Simulation summary

compound  space group  system  theory  result  measured
ε-Cu3Sn  Pmmn  -  PBEsol  E_form -0.02 eV atom⁻¹  formation enthalpy = -32.8 kJ/mol (orthorhombic Cu3Ti type)
monoclinic CoSnTe  P2₁/c  -  r2SCAN  average nearest-neighbor distance at the 6-coordinate Co site 2.559 angstrom  -
ZrWCoSi2  I-4m2  -  r2SCAN  magnetic moment 0.41 Bohr magnetons per atom  -
orthorhombic Hf₄Mn  Ibam  (001) biaxial strain, ε = +1%  PBEsol  magnetic moment 0.15 Bohr magnetons per atom  -
WInO4  P-3m1  -2% biaxial strain in the (10-10) plane  r²SCANh  calculated E_g (direct) 4.869 eV  -
hexagonal NiCo₆Pt  P6̄m2  -  LDA  bulk modulus B 270 GPa  -
trigonal BiSb₅Te₉  P3m1  -  rVV10  bulk modulus B 35 GPa  -
C14 Laves phase TaCo₂  -  (0001) biaxial strain, ε = +1%  PBEsol  atomic volume 12.4 Å3/atom  unstrained TaCo2 (Fd-3m): volume = 12.59 Å³/atom (diffraction)
rhombohedral CrCl₃  -  -  rev-vdW-DF2  calculated band gap 1.60 eV  optical gap = 1.76 eV (single crystal, low-temperature absorbance)
rhombohedral MgCd₂Sn₂Te₅  R3̄m  -  PBEsol  electronic DOS in a window of about ±0.2 eV centered on the Fermi energy 0.159 states/eV per atom; Hill shear modulus 23.39 GPa; E_VRH 60.87 GPa; second-order elastic constant C11 81.29 GPa; second-order elastic constant C12 32.88 GPa; second-order elastic constant C13 39.12 GPa  -
tetragonal V₅Cr₃  P4/mmm  +1% axial strain in the [110] direction  r2SCAN  calculated band gap 0.00 eV  -
orthorhombic Sc₃SbIn₂F₁₄  Imm2  under 5 GPa pressure  PBEsol  atomic volume 14.1 Å3/atom  -
orthorhombic C₆H₄ClN₃  Fdd2  -  HSE06+D3(BJ)  calculated E_g (direct) 4.352 eV; orientationally averaged effective hole mass (harmonic average) 3.421 m₀  -
orthorhombic W₂IrRh₃Al₂  Cmmm  -  PET-OMAD-S (machine-learned potential)  Hill shear modulus 135.1 GPa; E_VRH 342.6 GPa; maximum phonon frequency at Γ (simulation cell) 403.1 cm-1; relative energy vs. I4mm ordering 0.399 meV per atom; Voigt-Reuss-Hill Poisson ratio ν_VRH 0.268; polycrystalline longitudinal elastic wave velocity v_l 5.554 km/s  -
HfSi6C3Ge4  Cm  -  r2SCAN  calculated band gap 0.00 eV  -
triclinic C₆H₆AlIO₂  P1̄  -  HSE06+D3  longest Al bond length in the first coordination shell 1.712 angstrom  -